CoLaH6 (space group No. 166), (0001) biaxial strain, ε∥ = -1.5%, ε⊥ = 0 by PBE0 -> calculated direct gap Eg,dir 4.092 eV
ZrSe2 (space group No. 166) by HSE06+D3(BJ) -> calculated direct gap Eg,dir 1.583 eV; vs lab value: ZrSe2 (P-3m1): smallest direct gap 1.61 eV
As4Se4Br3Cl (space group Cm) by rVV10 -> calculated direct gap Eg,dir 1.043 eV
BeZn4Se5 (space group I-4) by HSE06 -> calculated direct gap Eg,dir 2.875 eV